Calculated properties

Formula & Symmetry & Case & Theory & Remark & Result & experimental value \\
\hline
BaMg$_{2}$O$_{3}$ & P-3m1, no. 164 & - & AFQMC on cohesion (with the RPA's size correction) & - & cohesive energy by AFQMC 4.83 eV per atom; share of the cohesive energy that comes from correlation 38 % & - \\
Ba3Sb2O6 & P-1 & - & DFT (r2SCAN) & - & density 5.57 g/cm³; energy above competing phases -35 meV/atom; cohesive energy 4.97 eV/atom & - \\
Fe$_{3}$Au & P4/mmm, no. 123 & (110) slab & DFT (r2SCAN) & - & surface energy 1.70 J/m2 & - \\
NbNi$_{5}$ & F-43m, no. 216 & - & DFT (r2SCAN) & - & shear modulus 112 GPa; Young's modulus 289 GPa & - \\
Hg$_{3}$Te$_{2}$S & P3m1, no. 156 & (01-13) slab & r2SCAN+rVV10 & - & surface energy 0.27 J/m2 & - \\
cubic Laves phase CaNi$_{2}$ & - & - & DFT (r2SCAN) & - & formation energy -0.12 eV/atom & - \\
GeSiS$_{3}$ & P2$_{1}$/c, no. 14 & - & hybrid DFT (HSE06) & - & calculated band gap 3.15 eV & - \\
Sr2YNbO6 & P21/c & - & DFT (r2SCAN) & - & formation energy -3.40 eV/atom & - \\
LiLa$_{2}$NbO$_{6}$ & P2$_{1}$/c, no. 14 & (111) slab & DFT (r2SCAN) & perhaps lowered by a distortion & surface energy 0.98 J/m2 & - \\
La$_{16}$Al$_{13}$ & P-62m, no. 189 & - & DFT (PBEsol) & - & density 5.49 g/cm³; energy above competing phases 16 meV/atom; states at Fermi level 0.73 per eV per atom & - \\
hexagonal Sc$_{3}$In & - & (10-10) slab & DFT (r2SCAN) & - & work function 3.87 eV & - \\
Hg$_{2}$Mo$_{2}$O$_{7}$ & P2/c, no. 13 & - & r2SCAN+U & - & net magnetic moment 0.00 μB/atom & - \\
Li$_{5}$NiO$_{4}$ & Aea2, no. 41 & - & r2SCAN+U & - & largest atomic moment 1.90 μB; magnetisation 0.00 T; lead of parallel spins over the best other order -6 meV per magnetic atom & - \\
Ta4N5 & I4/m & - & DFT (r2SCAN) & - & density 13.12 g/cm³; energy above competing phases 50 meV/atom; cohesive energy 7.43 eV/atom; states at Fermi level 0.16 per eV per atom & - \\
Lu$_{6}$Ni$_{2}$Sn & Immm, no. 71 & - & DFT (PBEsol) & - & formation energy -0.43 eV/atom & - \\
indium oxide hydroxide & Pmn2$_{1}$, no. 31 & - & hybrid DFT (HSE06) & - & calculated least direct gap 3.61 eV & optical gap = 3.7 eV (at an unstated temperature, by diffuse reflectance, on a powder) \\